Compound  Space group  System  Method  Remark  Result  lab value
Ga$_{4}$AlAs$_{5}$ (11$\bar{2}$0) surface  No. 8  4.0 Å thick layer  MS2  doubtful: it includes the strain energy of another functional's geometry  surface energy 0.60 J m-2  -
yttrium oxyselenide (Y$_{2}$O$_{2}$Se)  No. 164  neutral Y monovacancy (V$_{Y}$), supercell of 30 atoms  PBE  -  calculated max. energy gap near E$_{F}$ 2.321 eV; calculated energy separation between the highest filled and lowest empty states 0.000 eV  -
CuVOTe (100) surface  No. 129  7.2 Å thick layer  PBEsol  -  surface energy 0.25 J m-2  -
stishovite (silicon(IV) oxide)  No. 136  neutral O monovacancy (V$_{O}$), supercell size: 24 atoms, chemical potential limit: Si-rich  MACE-MPA-0+D3(BJ) (machine-learned potential)  -  ΔE$_{f}$ 3.56 eV  -
AlGa3P4  P-42m  under +2.4% of biaxial strain in the (001) plane  RPBE  -  calculated max. energy gap near E$_{F}$ 1.399 eV; calculated energy separation between the highest filled and lowest empty states 1.399 eV  -
Ge7Si  R3m  neutral Ge-on-Si antisite, 32-atom cell  PBE  -  calculated energy separation between the highest filled and lowest empty states 0.000 eV  -
GeSiO$_{4}$ (001) surface  No. 4  7.1 Å thick layer  PBE+D3  doubtful: it includes the strain energy of another functional's geometry  surface energy 1.45 J m-2  -
hexagonal cadmium(II) telluride (10$\bar{1}$0) surface  No. 186  15.7 Å thick layer  LDA  -  CBM depth below vacuum 4.30 eV  CdTe (zinc blende, F-43m): electron affinity 4.28 eV (300 K)
marcasite-type chromium diantimonide (010) surface  -  6.9 Å thick layer  PBE  not the ground state  near-Fermi-level density of states (DOS, window half-width ≈ 0.2 eV) 0.601 states/eV per atom; spin polarisation of the electronic states near the Fermi level 53.31 %; largest on-site spin moment 3.341 μB  -
BTaO4  I41/amd  Si substituting for B, 1 in 6  MACE-MPA-0+D3(BJ) (machine-learned potential)  -  substitution energy 0.38 eV  -
CaBe$_{2}$As$_{2}$ (11$\bar{2}$0) surface  No. 164  7.7 Å thick layer  r²SCAN  -  avg. NN distance r$_{NN}$ 2.368 Å; slab thickness between the outermost nuclei 5.975 Å; smallest interatomic separation 2.180 Å  -
WMo2S3Se3  Cm  neutral Cu interstitial, 27-atom cell  PBE+D3(BJ)  -  largest displacement of a host atom 0.107 Å  -
NaLiTaNbO$_{6}$  No. 146  -  PBE  -  low-frequency dielectric constant 46.7  -
Li2ScSbS4  C2/m  -  MACE-MPA-0 (machine-learned potential)  -  average volume per atom 19.4 Å^3/atom  -
2H-tungsten(IV) telluride  No. 194  2D slab, 1-layer  LDA  -  CBM depth below vacuum 3.71 eV  -
SnPtS$_{2}$Se$_{2}$  No. 12  -  PBE+D3(BJ)  doubtful: the gap is so narrow that the bands may be inverted  CBM effective mass 0.43 mₑ  -
tin(IV) oxide (SnO$_{2}$)  No. 137  -  MACE-MPA-0+D3(BJ) (machine-learned potential)  -  average volume per atom 11.5 Å^3/atom  SnO2 (P42/mnm): volume 11.92 Å³/atom (diffraction)
Li$_{2}$GaAlO$_{4}$  No. 12  -  PBE  -  bulk modulus 132 GPa  -
GaAl$_{3}$O$_{6}$  No. 146  Sn-on-Al substitution (Sn$_{Al}$) (site 2 of 3), 8.33% Sn-doped  PBEsol  -  lattice parameter a 4.904 Å; lattice constant c 13.18 Å; average distance from the impurity site to the 6 nearest atoms 2.171 Å; change in cell volume per atom 3.463 %  -
gallium monoselenide (GaSe)  -  Zn-on-Ga substitution (Zn$_{Ga}$) in a sheet, substituted fraction x = 1/18  PBEsol  -  calculated max. energy gap near E$_{F}$ 1.553 eV; calculated energy separation between the highest filled and lowest empty states 0.000 eV  -
ScGe  Cmcm  (001) surface, 9.3 Å film  PBEsol  -  WF 3.79 eV  -
Rh  Fm-3m  (111) surface, 8.9 Å film  PBE  -  surface energy 2.03 J m-2  -
LiAuSn$_{2}$  No. 164  In-on-Li substitution (In$_{Li}$), substituted fraction x = 1/9  AM05  -  near-Fermi-level density of states (DOS, window half-width ≈ 0.4 eV) 0.320 states/eV per atom  -
Ni$_{2}$GeSi (010) surface  No. 26  17.2 Å thick layer  PBEsol  -  WF 4.44 eV  -
YMoSe$_{3}$  No. 156  2D slab, 2-layer-thick film  LDA  -  cleavage energy 0.33 J m-2  -
ZrSnS$_{4}$  No. 10  2D slab, 1-layer  PBE+D3(BJ)  -  valence band maximum below the vacuum level 6.52 eV  -
ZrWSi  P31m  neutral Si vacancy (next to 3 W and 6 Zr), 27-atom cell  r²SCAN  -  average outward displacement of the defect's nearest neighbors 0.036 Å; largest displacement of a host atom 0.087 Å  -
FeNiB$_{2}$ (010) surface  No. 38  7.0 Å thick layer  LDA  -  surface energy 3.57 J m-2  -
Sn$_{3}$PtSe$_{8}$  No. 12  -  rev-vdW-DF2  -  lattice parameter a 11.77 Å; b-axis lattice constant 7.669 Å; lattice constant c 6.649 Å; density 6.546 g/cm^3; avg. NN distance r$_{NN}$ 2.617 Å; β (conventional cell) 90.08 degrees  -
YRe$_{2}$SiC  No. 63  -  revPBE  -  average volume per atom 15.9 Å^3/atom  -
CuAsN$_{2}$ (110) surface  No. 122  9.6 Å thick layer  LDA  -  WF 5.48 eV  -
zirconium(IV) oxide (ZrO$_{2}$)  No. 137  (100) face, 5.4 Å thick layer  LDA  -  surface energy 2.04 J m-2  ZrO2 (tetragonal, P42/nmc): mean surface energy 0.9 J/m² (nanostructure, surface enthalpy, nanocrystalline samples, area from XRD crystallite size, oxide melt solution calorimetry)